Computed values

formula & space group & system & theory & result & measured \\
\hline
EuZnSi & P6$_{3}$/mmc, #194 & - & DFT (PBEsol) & cell volume per atom 21 Å^3/atom & volume = 23.02 Å³/atom (diffraction) \\
AgScS$_{2}$ & I$\bar{4}$2d, #122 & - & HLE17 & m$_{h}$* (harmonic average over directions) 1.646 m0 & - \\
Mn$_{10}$FeCo & Cmmm, #65 & 1 + 1 superlattice & PBEsol+DMFT & largest persistent d-electron local moment in the paramagnet 0.818 μ_B; maximum instantaneous local moment of a d shell 2.201 μ_B; quasiparticle mass enhancement factor m*/m$_{b}$ 1.920 & - \\
SnAt2 & - & sheet, two layers, turned 180°, At over Sn & rVV10 & electron affinity (EA) 4.2 eV & - \\